When W3S3TeSe2 [Cm, #8] is calculated with r²SCAN+D3(BJ), the atomic volume is 20.1 Å^3/atom.
When Pt2GeSi [Pmn21, #31] is calculated with PET-OMat-S (machine-learned potential), the atomic volume is 16.1 Å^3/atom.
We ran PET-OMat-S (machine-learned potential) on Al6As5P [Cm] and found that its atomic volume is 23.1 Å^3/atom.
When ZrSiO4 (I41/a) is measured, the volume is 10.09 Å³/atom (diffraction). We ran PBE on reidite (ZrSiO4) [I41/a] and found that its atomic volume is 10.1 Å^3/atom.